Calculated properties

Calculations on C4 Co1 Sc3 (space group No. 71) (-2% uniaxial strain along [100]) with r2SCAN meta-GGA yield a unit-cell parameter a of 3.372 Å, a b lattice parameter of 4.346 Å, a c of 11.99 Å, a ρ_calc of 4.570 g/cc, an average nearest-neighbor distance of 1.867 Å and a shortest Sc nearest-neighbour distance of 2.352 Å. In the lab, C4 Co1 Sc3 (high-temperature orthorhombic, Immm) shows a = 3.395, b = 4.375, c = 11.997 Å (single crystal, 300 K, single-crystal X-ray diffraction, on the paper's own axes).
Calculations on ordered Sn0.0625Ge0.0625Si0.875 (space group No. 111) with DFT (PBEsol) yield a unit-cell parameter a of 5.515 Å, a c of 11.02 Å, a ρ_calc of 2.895 g/cc, an average nearest-neighbor distance of 2.375 Å, a shortest Ge nearest-neighbour distance of 2.385 Å and a longest Ge–neighbour distance in the first coordination sphere of 2.385 Å.
With PBE+U, we obtain for KCrGe3O8 (space group P-1) a unit-cell parameter a of 7.794 Å, a b lattice parameter of 7.819 Å and a c of 7.868 Å.
Calculations on In5P2As3 (space group R3m) (+1.5% biaxial strain in the (11-20) plane) with DFT (PBEsol) yield a unit-cell parameter a of 4.285 Å, a c of 52.77 Å, a ρ_calc of 5.176 g/cc, an average nearest-neighbor distance of 2.598 Å, a shortest P nearest-neighbour distance of 2.573 Å and a longest P–neighbour distance in the first coordination sphere of 2.606 Å.
Calculations on Cd5 Hg1 Te6 (space group No. 12) with DFT (PBE) yield a unit-cell parameter a of 22.60 Å, a b lattice parameter of 4.329 Å, a c of 7.831 Å, a ρ_calc of 6.997 g/cc, an average nearest-neighbor distance of 2.883 Å and a β (conventional cell) of 108.8 deg.
With r²SCAN+D3(BJ), we obtain for S8 Ta1 W3 (space group No. 25) (-1% biaxial strain in the (010) plane) a unit-cell parameter a of 3.178 Å, a b lattice parameter of 12.30 Å, a c of 5.510 Å, a ρ_calc of 7.623 g/cc, an average nearest-neighbor distance of 2.407 Å and a shortest S nearest-neighbour distance of 2.402 Å.
With DFT (PBEsol), we obtain for iron arsenide sulfide (space group No. 14) (-0.75% biaxial strain in the (001) plane) a unit-cell parameter a of 5.613 Å, a b lattice parameter of 5.545 Å, a c of 5.685 Å, a ρ_calc of 6.589 g/cc, an average nearest-neighbor distance of 2.209 Å and a shortest As nearest-neighbour distance of 2.329 Å. Measurements on FeAsS (P21/c) find a = 5.761, b = 5.684, c = 5.767 Å (single crystal, 298 K, single-crystal X-ray diffraction, on the paper's own axes). Measurements on unstrained FeAsS (arsenopyrite, P21/c) find a density of 6.1 g/cm³ (specific gravity).
With DFT (PBE), we obtain for Al5 As6 Ga1 (space group No. 8) (+1% uniaxial strain along [100]) a unit-cell parameter a of 15.20 Å, a b lattice parameter of 4.047 Å, a c of 9.638 Å, a ρ_calc of 3.809 g/cc, an average nearest-neighbor distance of 2.483 Å and a shortest Ga nearest-neighbour distance of 2.496 Å.
Calculations on ordered Ge0.5Si0.5O2 (space group No. 4) (+1.6% biaxial strain in the (001) plane) with DFT (PBEsol) yield a unit-cell parameter a of 5.079 Å, a b lattice parameter of 5.118 Å, a c of 7.030 Å, a ρ_calc of 2.993 g/cc, an average nearest-neighbor distance of 1.665 Å and a shortest Ge nearest-neighbour distance of 1.741 Å.
With DFT (PBE), we obtain for Co3NiSi8 (space group Pmmm) (+3% uniaxial strain along [001]) a unit-cell parameter a of 3.799 Å, a b lattice parameter of 5.279 Å, a c of 7.805 Å, a ρ_calc of 4.883 g/cc, an average nearest-neighbor distance of 2.321 Å and a shortest Co nearest-neighbour distance of 2.317 Å.
With DFT (PBE), we obtain for Ag2Se (space group Fm-3m) a unit-cell parameter a of 6.441 Å, a ρ_calc of 7.325 g/cc, an average nearest-neighbor distance of 2.789 Å, a shortest Ag nearest-neighbour distance of 2.789 Å and a longest Ag–neighbour distance in the first coordination sphere of 2.789 Å. As measured, Ag2Se (α, orthorhombic, P212121) has a density of 8.25 g/cm³ (pycnometric).
With DFT (PBEsol), we obtain for ordered Ga0.25Al0.75N (space group No. 12) (+2% biaxial strain in the (001) plane) a unit-cell parameter a of 10.50 Å, a b lattice parameter of 3.369 Å, a c of 10.29 Å, a ρ_calc of 4.129 g/cc, an average nearest-neighbor distance of 1.910 Å and a shortest Ga nearest-neighbour distance of 1.931 Å.
Calculations on Ge1 O6 Si2 (space group No. 5) (-0.75% uniaxial strain along [100]) with DFT (PBE) yield a unit-cell parameter a of 8.745 Å, a b lattice parameter of 5.009 Å, a c of 5.584 Å, a ρ_calc of 3.052 g/cc and an average nearest-neighbor distance of 1.645 Å.
With DFT (PBEsol), we obtain for As3 Ga1 Y2 (space group No. 187) a unit-cell parameter a of 3.956 Å, a c of 10.04 Å, a ρ_calc of 5.761 g/cc and an average nearest-neighbor distance of 2.809 Å.
Calculations on Ag1 Al1 As2 P2 (space group No. 5) (at 0.5 GPa) with DFT (PBEsol) yield a unit-cell parameter a of 10.19 Å, a b lattice parameter of 4.306 Å, a c of 7.164 Å, a ρ_calc of 4.751 g/cc, an average nearest-neighbor distance of 2.367 Å and a shortest Al nearest-neighbour distance of 2.401 Å.
With DFT (PBE), we obtain for InCuO (space group Aem2) a unit-cell parameter a of 10.57 Å, a b lattice parameter of 6.491 Å, a c of 6.227 Å, a ρ_calc of 6.043 g/cc, an average nearest-neighbor distance of 2.019 Å and a shortest In nearest-neighbour distance of 2.153 Å.
Calculations on Mg1 O8 W2 Zn1 (space group No. 3) (+3% biaxial strain in the (001) plane) with DFT (PBE) yield a unit-cell parameter a of 4.880 Å, a b lattice parameter of 5.954 Å, a c of 4.883 Å, a ρ_calc of 6.853 g/cc, an average nearest-neighbor distance of 1.891 Å and a shortest W nearest-neighbour distance of 1.808 Å.
With rev-vdW-DF2, we obtain for Ge2 Sc2 Te5 (space group No. 164) a unit-cell parameter a of 4.169 Å, a c of 17.07 Å, a ρ_calc of 5.645 g/cc, an average nearest-neighbor distance of 2.916 Å, a shortest Te nearest-neighbour distance of 2.843 Å and a longest Te–neighbour distance in the first coordination sphere of 3.065 Å.
Calculations on Pt2RuTiSi4 (space group Pm) (at 12 GPa) with DFT (PBE) yield a unit-cell parameter a of 5.618 Å, a b lattice parameter of 3.126 Å, a c of 6.397 Å, a ρ_calc of 9.628 g/cc, an average nearest-neighbor distance of 2.431 Å and an avg. NN distance at the Ti site (10 neighbors) of 2.677 Å.
With DFT (PBEsol), we obtain for Cd1 Hg1 Mg1 Te3 (space group No. 156) a unit-cell parameter a of 4.598 Å, a c of 11.19 Å, a ρ_calc of 5.837 g/cc and an average nearest-neighbor distance of 2.803 Å.
Calculations on ordered Mo0.25W0.75Te2 (space group No. 6) (-1.2% uniaxial strain along [100]) with PBE+D3(BJ) yield a unit-cell parameter a of 6.209 Å, a b lattice parameter of 3.497 Å, a c of 13.55 Å, a ρ_calc of 9.424 g/cc, an average nearest-neighbor distance of 2.742 Å and a shortest Te nearest-neighbour distance of 2.710 Å.
With DFT (PBE), we obtain for ordered Ge1.5Si1.5N4 (space group No. 5) (+1.2% biaxial strain in the (010) plane) a unit-cell parameter a of 9.544 Å, a b lattice parameter of 6.603 Å, a c of 6.700 Å, a ρ_calc of 4.562 g/cc, an average nearest-neighbor distance of 1.779 Å and a shortest Ge nearest-neighbour distance of 1.852 Å.
With r2SCAN meta-GGA, we obtain for ordered Mg0.5Hg0.5S (space group No. 160) a unit-cell parameter a of 4.107 Å, a c of 19.95 Å, a ρ_calc of 4.939 g/cc, an average nearest-neighbor distance of 2.479 Å, a shortest Hg nearest-neighbour distance of 2.554 Å and a longest Hg–neighbour distance in the first coordination sphere of 2.563 Å.
Calculations on MnP-type palladium monosilicide (at 1.5 GPa) with DFT (PBEsol) yield a unit-cell parameter a of 5.530 Å, a b lattice parameter of 3.439 Å, a c of 6.063 Å, a ρ_calc of 7.747 g/cc, an average nearest-neighbor distance of 2.426 Å and a shortest Pd–X distance (X any atom) of 2.426 Å. Experiment gives PdSi (MnP type, Pnma) at ambient pressure a density of 7.76 g/cm³. Experiment gives PdSi (Pnma) a = 5.65, b = 3.4, c = 6.15 Å (powder, X-ray diffraction, on the paper's own axes).